Measurements on Ba2ZrTiO6 (alloy, Pm-3m) find a band gap of 3.3 eV (diffuse reflectance). When Ba2ZrTiO6 (P4mm) is calculated with DD-PBE0, the calculated widest gap near the Fermi level is 4.286 eV and the calculated gap between filled and empty levels is 4.286 eV.

When a hydrogen-for-oxygen substitution in Sr4IrO6 (R-3c) (1 in 24) is calculated with HSE06, the calculated widest gap near the Fermi level is 1.724 eV, the calculated gap between filled and empty levels is 1.337 eV, the net spin moment of the cell is 3 μB and the largest spin moment on one atom is 0.579 μB.

We ran r²SCAN on an antimony-for-selenium substitution in CsCrSe2 (R-3m) (1 in 14) and found that its calculated widest gap near the Fermi level is 0.432 eV and its calculated gap between filled and empty levels is 0.124 eV.

When a lead-for-gallium substitution (site 1 of 2) in CdGa2Se2Te2 (P1) (25% Pb) is calculated with HSE06, the calculated widest gap near the Fermi level is 0.373 eV and the calculated gap between filled and empty levels is 0.000 eV.

When Mg2ZnO3 (Ama2) is calculated with r²SCAN, the calculated widest gap near the Fermi level is 2.434 eV and the calculated gap between filled and empty levels is 2.434 eV.

When Sn2S3Se (P3m1) is calculated with HSE06, the calculated widest gap near the Fermi level is 1.450 eV and the calculated gap between filled and empty levels is 1.450 eV.

We ran r2SCAN+D4 on neutral hydrogen in an interstitial position in RbTlC2O6 (R-3) (30-atom cell) and found that its calculated widest gap near the Fermi level is 1.993 eV and its calculated gap between filled and empty levels is 0.355 eV.

When a rhenium-for-silicon substitution in thortveitite-type Y2Si2O7 (1 in 6) is calculated with HSE06, the calculated widest gap near the Fermi level is 2.915 eV, the calculated gap between filled and empty levels is 2.163 eV, the net spin moment of the cell is 1 μB and the largest spin moment on one atom is 0.517 μB.

Experiment gives Mg2SiO4 (forsterite, Pnma) a band gap of 7.8 eV. We ran GW (G₀W₀@r2SCAN) on Mg2SiO4 (Cmc21) and found that its calculated widest gap near the Fermi level is 7.680 eV and its calculated gap between filled and empty levels is 7.680 eV.

We ran GGA-PBEsol on a nitrogen-for-oxygen substitution in NaLiSeO4 (I-4) (25% N) (remark: doubtful) and found that its calculated widest gap near the Fermi level is 2.346 eV.

We ran HSE06 on SrAgBiSe3 (P21/m) and found that its calculated widest gap near the Fermi level is 1.547 eV and its calculated gap between filled and empty levels is 1.547 eV.

When Al2CO (P-4m2) is calculated with evGW0@r2SCAN, the calculated widest gap near the Fermi level is 2.311 eV and the calculated gap between filled and empty levels is 2.311 eV.

We ran HSE06 on MgCdTe2 (R3m) and found that its calculated widest gap near the Fermi level is 2.089 eV and its calculated gap between filled and empty levels is 2.089 eV.

When a tin-for-niobium substitution in Ag3NbS2Se2 (Cmm2) (1 in 4) is calculated with HSE06, the calculated widest gap near the Fermi level is 2.344 eV and the calculated gap between filled and empty levels is 0.000 eV.

When a chlorine-for-oxygen substitution (next to 1 Ge) in CaTiGeO5 (C2/c) (1 in 20) is calculated with HISS (remark: doubtful), the calculated widest gap near the Fermi level is 2.947 eV.

When K2MnGeF6 (R-3) is calculated with CAM-B3LYP, the calculated widest gap near the Fermi level is 7.185 eV, the calculated gap between filled and empty levels is 7.185 eV and the largest spin moment on one atom is 4.431 μB.